Tb(IO3)3 (P21/c): calculated and measured properties

Volume. In the lab it is 15.23 Å³/atom (diffraction). Calculations give 15.22 Å³/atom with DFT (r2SCAN).